Simulation summary

Q: What does MACE-MPA-0 (machine-learned potential) give for Sr2AuAs (space group R-3m) (remark: without LO-TO splitting)?
A: The maximum zone-center phonon frequency (no LO-TO splitting) is 137 1/cm.

Task: estimate the LDA result for NbRuP (space group F-43m).
Answer: lowest optical phonon frequency at Γ (imaginary shown as negative) 249.8 1/cm

Task: estimate the PET-OMat-S (machine-learned potential) result for Li3CuCl4 (space group R3m).
Answer: compression modulus 30 GPa

Task: estimate the r²SCAN result for Sc2PbSnO6 (space group R3).
Answer: lowest optical phonon frequency at Γ (imaginary shown as negative) 83.07 1/cm

Q: What does CHGNet 0.3.0 (machine-learned potential) give for BaPbLu4O8 (space group Amm2) (-1.5% biaxial strain in the (001) plane)?
A: The strain-induced change in total energy is 3.665 meV/atom and the mean in-plane stress σ∥ (positive = tensile) is -2.628 GPa.

Task: estimate the HISS result for NiPt5Fe2 (space group I4/mmm) (-3.6% biaxial strain in the (001) plane).
Answer: theoretical Eg 0.00 eV

Task: estimate the PBEsol result for KSrIrH6 (space group F-43m).
Answer: E_f -0.58 eV atom⁻¹

Q: What does HSE06 give for TiNb2N3 (space group Cm) (remark: doubtful: it includes the strain energy of another functional's geometry)?
A: The E_f is -1.33 eV atom⁻¹.

Task: estimate the PET-OMat-S (machine-learned potential) result for La2AlSi2 (space group Immm) (on the lattice of Y2AlSi2) (remark: without LO-TO splitting).
Answer: maximum zone-center phonon frequency (no LO-TO splitting) 342 1/cm

Task: estimate the SevenNet-l3i5 (machine-learned potential) result for TiV4W (space group F-43m) (+2% biaxial strain in the (001) plane, other dimensions held) (remark: without LO-TO splitting).
Answer: maximum zone-center phonon frequency (no LO-TO splitting) 242 1/cm

As measured, ZrIrSb (F-43m) has a thermal conductivity of 9.5 W/(m K) (polycrystal, 97% dense, 300 K, laser flash).
Q: What does PBEsol give for half-Heusler ZrIrSb?
A: The lowest optical phonon frequency at Γ (imaginary shown as negative) is 172.7 1/cm, the ε∞ (isotropic average) is 16.05, the direction-averaged lattice contribution to the thermal conductivity at room temperature is 19.82 W m-1 K-1, the directionally averaged lattice thermal conductivity at room temperature without isotope scattering is 20.46 W m-1 K-1, the orientationally averaged refractive index in the long-wavelength limit is 4.007 and the birefringence Δn (ne − no) is 0.000.

Task: estimate the r²SCAN result for CuV2O6 (space group P-1) (+1% uniaxial strain along [001], other dimensions held).
Answer: lowest optical phonon frequency at Γ (imaginary shown as negative) 104.5 1/cm

Q: What does BEEF-vdW give for Ca2PtH4 (space group I4/mmm)?
A: The elastic Debye temperature θD is 336.8 K.

Task: estimate the HSE06 result for LaMnBiO6 (space group P312) (remark: not the ground state).
Answer: total magnetic moment per atom 0.33 Bohr magnetons per atom

Q: What does MVS give for eta-AuSn4 (space group Ccce) (+1.5% uniaxial strain along [100])?
A: The electronic DOS in a window of about ±0.2 eV centered on the Fermi energy is 0.377 states/eV per atom.

Q: What does MACE-MPA-0 (machine-learned potential) give for Ru3Al2Sn (space group P-3m1)?
A: The lowest optical phonon frequency at Γ (imaginary shown as negative) is 128.3 1/cm.

Task: estimate the r²SCAN result for IrNi (space group P4/mmm).
Answer: phonon-limited basal-plane resistivity at room temperature 7.522 μΩ·cm, ρph(300 K) along c 8.717 μΩ·cm, electron-phonon interaction constant lambda 0.373 and electron mean free path at room temperature 6.880 nm

Q: What does TM give for CoCuSn2 (space group P-3m1)?
A: The cell volume per atom is 17.2 Å³/atom.

Q: What does evGW0@r2SCAN give for NaGeSb (space group P63mc) (-1% biaxial strain in the (0001) plane)?
A: The theoretical lowest direct bandgap is 1.436 eV.

Q: What does N12-SX give for SiSe (space group Cmc21)?
A: The theoretical lowest direct bandgap is 1.143 eV.

Q: What does GW (G0W0 from r2SCAN) give for MgK2ZnF6 (space group Fm-3m)?
A: The theoretical lowest direct bandgap is 10.28 eV.

Task: estimate the HISS result for BeZn3STe3 (space group R3m).
Answer: theoretical Eg 1.98 eV

Q: What does AK13 give for Na3MnH6 (space group R-3)?
A: The electron effective mass m* is 3.54 m₀.

Q: What does r²SCAN give for MgCdSeTe (space group I212121)?
A: The theoretical Eg is 1.80 eV.